Calculated properties

[HSE] Sn5Cu6Au in P-6m2, no. 187, neutral Cu vacancy (site 2 of 3), simulation box of 36 atoms: near-Fermi-level density of states (DOS, window half-width ≈ 0.4 eV) = 0.306 states/eV per atom
[vdW-DF3-opt1] D03 AlCu3, Ir on the Al site, site fraction 1/8: near-Fermi-level density of states (DOS, window half-width ≈ 0.4 eV) = 0.287 states/eV per atom
[GGA-PBEsol] SnIr2B2 in I4/mmm, no. 139: near-Fermi-level density of states (DOS, window half-width ≈ 0.4 eV) = 0.320 states/eV per atom
[HSE] Pd9GaSn2 in P4/mmm, Zn substituting for Pd (site 4 of 4), 11.1% Zn: near-Fermi-level density of states (DOS, window half-width ≈ 0.4 eV) = 0.221 states/eV per atom
[HSEsol] MgSr2Ba in C2/m, no. 12, Mn on the Mg site, site fraction 1/8: near-Fermi-level density of states (DOS, window half-width ≈ 0.4 eV) = 0.918 states/eV per atom, spin polarisation in the vicinity of the Fermi level = -1.00 %, total magnetization of the cell = 4.587 μ_B, largest single-site spin moment (m_max) = 4.931 μ_B
[r²SCAN] anti-CdI2-type Ti2O in P-3m1, no. 164, Gd on the Ti site, site fraction 1/18: near-Fermi-level density of states (DOS, window half-width ≈ 0.4 eV) = 0.406 states/eV per atom, spin polarisation in the vicinity of the Fermi level = -4.62 %, total magnetization of the cell = 6.983 μ_B, largest single-site spin moment (m_max) = 6.960 μ_B
[LDA] V2NbTa3C6 in P4mm, no. 99, neutral vanadium vacancy (site 2 of 2), simulation box of 48 atoms: near-Fermi-level density of states (DOS, window half-width ≈ 0.4 eV) = 0.377 states/eV per atom
[r²SCAN] Zr3Zn3N in Fd-3m, Sb substituting for Zn (12-fold site), 1 in 12: near-Fermi-level density of states (DOS, window half-width ≈ 0.4 eV) = 0.583 states/eV per atom
[N12] RaCrS2 in P4/nmm: near-Fermi-level density of states (DOS, window half-width ≈ 0.4 eV) = 0.325 states/eV per atom, spin polarisation in the vicinity of the Fermi level = 24.54 %, largest single-site spin moment (m_max) = 3.313 μ_B
[GGA-PBEsol] IrCo3Ag4Te8 in R-3m, no. 166: near-Fermi-level density of states (DOS, window half-width ≈ 0.4 eV) = 0.420 states/eV per atom, Voigt–Reuss–Hill shear modulus = 13.69 GPa, Hill-averaged Young's modulus = 38.39 GPa, C11 = 76.09 GPa, C12 = 42.66 GPa, C13 = 53.54 GPa
[GGA-PBEsol] HfCuAl2 in P4/mmm, Zr substituting for Hf, 1 in 8: near-Fermi-level density of states (DOS, window half-width ≈ 0.4 eV) = 0.377 states/eV per atom
[HISS] ZnPd5Nb in P4/mmm, no. 123, Al on the Zn site, site fraction 1/4: near-Fermi-level density of states (DOS, window half-width ≈ 0.4 eV) = 0.144 states/eV per atom
[HSE] Bi6CaSr in P4/mmm, no. 123 (remark: doubtful): near-Fermi-level density of states (DOS, window half-width ≈ 0.4 eV) = 0.476 states/eV per atom
[r²SCAN] Zr6N5 in C2/m: near-Fermi-level density of states (DOS, window half-width ≈ 0.4 eV) = 0.362 states/eV per atom
[GGA-PBEsol] Sn2Ti2S5Se3 in Cm, no. 8, As on the S site (site 3 of 4), site fraction 1/10: near-Fermi-level density of states (DOS, window half-width ≈ 0.4 eV) = 0.349 states/eV per atom
[optB88-vdW] Mo2C in P-31m: near-Fermi-level density of states (DOS, window half-width ≈ 0.4 eV) = 0.696 states/eV per atom
[optPBE-vdW] 6H-FeBaO3, Mn on the Fe site (site 2 of 2), site fraction 1/6: near-Fermi-level density of states (DOS, window half-width ≈ 0.4 eV) = 0.279 states/eV per atom, spin polarisation in the vicinity of the Fermi level = -27.12 %, total magnetization of the cell = 20.99 μ_B, largest single-site spin moment (m_max) = 3.655 μ_B
[r²SCAN] TbC3O6H3 in R3m, no. 160: near-Fermi-level density of states (DOS, window half-width ≈ 0.4 eV) = 0.212 states/eV per atom, spin polarisation in the vicinity of the Fermi level = -100 %, largest single-site spin moment (m_max) = 5.831 μ_B; vs lab value: ordered moment = 8.86 μB (for Tb, 1.5 K, neutron powder diffraction in a 3 T field)
[AM05] Fe3Mg2P in R-3m, no. 166, Zn on the Fe site, site fraction 1/12 (remark: not the ground state): near-Fermi-level density of states (DOS, window half-width ≈ 0.4 eV) = 0.792 states/eV per atom, spin polarisation in the vicinity of the Fermi level = -38.56 %, total magnetization of the cell = 18.49 μ_B, largest single-site spin moment (m_max) = 1.878 μ_B
[GAM] TiNi7 in P-6m2, neutral Ti-on-Ni antisite (site 1 of 3), 24-atom cell: near-Fermi-level density of states (DOS, window half-width ≈ 0.4 eV) = 1.147 states/eV per atom, spin polarisation in the vicinity of the Fermi level = -22.93 %, total magnetization of the cell = 2.502 μ_B, largest single-site spin moment (m_max) = 0.543 μ_B
[GGA-PBEsol] UNCl in P4/nmm, no. 129 (remark: doubtful): near-Fermi-level density of states (DOS, window half-width ≈ 0.4 eV) = 1.633 states/eV per atom, spin polarisation in the vicinity of the Fermi level = 94.23 %
[GGA-PBEsol] Y8As4PSe3 in R-3m, neutral As vacancy (site 2 of 2), 32-atom cell: near-Fermi-level density of states (DOS, window half-width ≈ 0.4 eV) = 0.329 states/eV per atom
[r²SCAN] ZnY6Te3S2 in C2/m, no. 12, I on the Te site (site 1 of 2), site fraction 1/9: near-Fermi-level density of states (DOS, window half-width ≈ 0.4 eV) = 0.402 states/eV per atom
[rVV10] TiZrSe4 in P2/m, no. 10, Bi on the Se site (next to 2 Ti and 1 Zr), with 6.25% bismuth: near-Fermi-level density of states (DOS, window half-width ≈ 0.4 eV) = 0.433 states/eV per atom
[BEEF-vdW] AuNi4Sc in F-43m, no. 216, neutral Ni vacancy, simulation box of 24 atoms: near-Fermi-level density of states (DOS, window half-width ≈ 0.4 eV) = 1.069 states/eV per atom, spin polarisation in the vicinity of the Fermi level = -21.22 %, total magnetization of the cell = 3.141 μ_B, largest single-site spin moment (m_max) = 0.307 μ_B
[LDA] Mo, substitutional Pd impurity, site fraction 1/32 (remark: doubtful): near-Fermi-level density of states (DOS, window half-width ≈ 0.4 eV) = 0.715 states/eV per atom
[r²SCAN] Mn2Ti3Zr in P4/mmm, no. 123: near-Fermi-level density of states (DOS, window half-width ≈ 0.4 eV) = 1.067 states/eV per atom
[r2SCAN+SOC] RuLaGe in P4/nmm, no. 129: near-Fermi-level density of states (DOS, window half-width ≈ 0.4 eV) = 0.669 states/eV per atom
[optB86b-vdW] InCu4Au in F-43m, no. 216, neutral Au-on-In antisite, simulation box of 24 atoms: near-Fermi-level density of states (DOS, window half-width ≈ 0.4 eV) = 0.330 states/eV per atom
[rev-vdW-DF2] CuWTi2 in P4/mmm, no. 123, neutral W vacancy, simulation box of 32 atoms: near-Fermi-level density of states (DOS, window half-width ≈ 0.4 eV) = 1.051 states/eV per atom
[r²SCAN] Cu4RhTa in F-43m, no. 216: near-Fermi-level density of states (DOS, window half-width ≈ 0.4 eV) = 0.384 states/eV per atom, Voigt–Reuss–Hill shear modulus = 88.43 GPa, Hill-averaged Young's modulus = 233.5 GPa, C11 = 354.9 GPa, C12 = 147.6 GPa, C44 = 79.52 GPa
[LDA] GeSi7C2 in P1, no. 1: near-Fermi-level density of states (DOS, window half-width ≈ 0.4 eV) = 0.069 states/eV per atom